At the r²SCAN level, ScBrI<sub>2</sub> (P2<sub>1</sub>/m, monoclinic) shows a volume of 41.5 Å³ per atom.
At the GGA-PBEsol level, zinc telluride (P6<sub>4</sub>22, hexagonal) shows a volume of 25.1 Å³ per atom. Experimentally, ZnTe (F-43m) has a volume of 28.08 Å³/atom (diffraction).